Calculated properties

formula, symmetry, system, method, remark, result, experiment
Ga4AlBAs6, P3m1, -, DFT-LDA, -, formation energy from the elements -0.18 eV atom⁻¹, -
KIn2TiCl6, R3, -, HSE06 hybrid DFT, -, magnetization M 0.10 Bohr magnetons per atom, -
CaCu2GeS4, I-42m, -, RS-DDH, -, calculated Eg^dir 2.514 eV; median energy of optical excitations 6.488 eV, -
C18H10Cl2, P-1, under an applied pressure of 2 GPa, DD-PBE0, -, calculated Eg^dir 2.219 eV, -
VSn4, I-42m, -, PET-OMat-S (machine-learned potential), -, V/N 24.9 Å³ per atom, -
Au2Cr2O7, C2/m, -, DFT (PBEsol), -, density of states N(E) averaged over approximately EF ± 0.4 eV 0.367 states/eV per atom, -
Mg2Hg3Zn2Te7, R3m, "-2.25% biaxial strain in (10-10), no Poisson relaxation", r2SCAN meta-GGA, -, mean nearest-neighbour (NN) spacing 2.708 angstrom; d_min(Zn–first shell) 2.625 angstrom; first-shell Zn bond distance (max.) 2.701 angstrom, -
NiAu3In, I4mm, (100)-plane biaxial strain: +1%, DFT (PBEsol), -, V/N 16.5 Å³ per atom, -
La2FeAlSe6, Fm-3m, -, DFT (PBEsol), -, density ρ 6.222 g/cc; mean nearest-neighbour (NN) spacing 2.582 angstrom; a 9.622 angstrom; Se-site bond length averaged over the 2 nearest neighbours 2.405 angstrom, -
UPtSb, P6_3/mmc, -, DFT-LDA, doubtful: this method may have relaxed the cell to another structure than the given one, density of states N(E) averaged over approximately EF ± 0.2 eV 1.425 states/eV per atom, -
Y4Hf3Si3O18, Cm, in the Y4Hf3Ti3O18 lattice, DFT-LDA, -, calculated energy band gap 3.35 eV, -
MgGe2, R-3m, -, DFT (PBEsol), -, elastic stiffness constant C13 36.73 GPa; elastic stiffness constant C33 87.30 GPa; elastic stiffness constant C44 23.67 GPa; ν_VRH 0.282; polycrystalline longitudinal sound velocity 4.553 km s⁻¹; transverse elastic wave velocity in the polycrystal 2.509 km s⁻¹, -
PtSe2O6F2, P-3, in the PtS2O6F2 lattice, LDA (VWN), -, density of states N(E) averaged over approximately EF ± 0.4 eV 0.408 states/eV per atom, -
V2ZrCo3, P4/mmm, -, r2SCAN meta-GGA, doubtful, V/N 13.4 Å³ per atom, -
Ba2CoCuN2, Pmmm, -, DFT (PBEsol), -, a 3.552 angstrom; b 3.713 angstrom; lattice parameter c 8.346 angstrom; density ρ 6.413 g/cc; mean nearest-neighbour (NN) spacing 2.133 angstrom, -
Mn4GeTe5, R-3m, -, r2SCAN meta-GGA, not the ground state, transverse elastic wave velocity in the polycrystal 2.303 km s⁻¹; θD from the mean sound velocity 258.7 K, -
CuAgNi2Al2, Amm2, -, EAM (force field), doubtful: it relaxed to a cell whose proportions differ from the given one's by over 8%; without LO-TO splitting, highest optical phonon frequency at Γ 274 cm⁻¹, -
Nb3AlN2, P63/mmc, -2% biaxial strain in the (0001) plane, HISS, -, calculated energy band gap 0.00 eV, -
Co2GaGe, Fm-3m, uniaxial [111] strain of +0.75%, SCAN+rVV10, -, density of states N(E) averaged over approximately EF ± 0.2 eV 0.325 states/eV per atom; average Fermi velocity 6.165 10⁵ m/s; spin polarization ratio near the Fermi energy 18.17 %; maximum spin magnetic moment on a single atom 0.825 μB, -
Nb6Mg3Ag, Amm2, in the Nb6AgHg3 lattice, PET-OMat-S (machine-learned potential), -, B0 88 GPa, -
LiHfRhPb, F-43m, -, HSE06 hybrid DFT, -, calculated Eg^dir 2.071 eV; GH 62.85 GPa; Young's modulus (Voigt–Reuss–Hill average) 162.8 GPa; elastic stiffness constant C11 186.9 GPa; elastic stiffness constant C12 105.6 GPa; elastic stiffness constant C44 84.16 GPa, -
In2Al4PSb5, Cm, "-3.6% biaxial strain in the (001) plane, other dimensions held", r2SCAN meta-GGA, -, calculated energy band gap 0.85 eV, -
MgC2 (magnesium acetylide), P4_2/mnm, (001)-plane biaxial strain: +1.6%, HSE06 hybrid DFT, -, a 3.988 angstrom; lattice parameter c 4.888 angstrom; density ρ 2.064 g/cc; mean nearest-neighbour (NN) spacing 1.564 angstrom; d_min(Mg–first shell) 2.197 angstrom; first-shell Mg bond distance (max.) 2.197 angstrom, "unstrained MgC2 (P42/mnm): a = 3.934, c = 5.021 Å (powder, diffraction); unstrained MgC2 (tetragonal, P42/mnm): density 2.1 g/cm³"
Pb4SnSe3Te2, I4mm, -, r2SCAN meta-GGA, -, formation energy from the elements -0.53 eV atom⁻¹, -
GePb2C2Sn, I-4m2, -, HSE06 hybrid DFT, -, calculated energy band gap 0.00 eV, -
TlInCl6, C2, -, PBEsol+D3(BJ), doubtful, directional harmonic mean hole mass ⟨1/mh*⟩⁻¹ 2.968 m0, -
RbSc5Te8, C2/m, -2% uniaxial strain along [100], r2SCAN meta-GGA, -, a 21.09 angstrom; b 4.200 angstrom; lattice parameter c 10.40 angstrom; density ρ 4.946 g/cc; mean nearest-neighbour (NN) spacing 2.961 angstrom; d_min(Rb–first shell) 3.959 angstrom, "RbSc5Te8 (C2/m): a = 21.306, b = 4.139, c = 10.22 Å (on the paper's own axes)"
Pb2CdSnTe4, P-1, -, BEEF-vdW, doubtful: it includes the strain energy of another functional's geometry, energy relative to the ordered Cmmm structure -4.843 meV/atom, -
HgPbSTe, R3m, -, WC, -, V/N 33.6 Å³ per atom, -
W (tungsten), Fd-3m, "+2.25% biaxial strain in (001), no Poisson relaxation", vdW-DF3-opt2, -, density of states N(E) averaged over approximately EF ± 0.2 eV 1.436 states/eV per atom; elastic strain energy 26.59 meV/atom; mean in-plane stress σ∥ (positive = tensile) 11.75 GPa, -
Ba2NbSnO6, P4/mmm, -, SevenNet-l3i5 (machine-learned potential), -, elastic stiffness constant C44 68.48 GPa; ν_VRH 0.235; polycrystalline longitudinal sound velocity 5.668 km s⁻¹; transverse elastic wave velocity in the polycrystal 3.334 km s⁻¹; θD from the mean sound velocity 448.3 K, -
La2SiBr2, P-3m1, -, rev-vdW-DF2, -, lowest optical phonon frequency at Γ (imaginary shown as negative) 66.48 cm⁻¹, -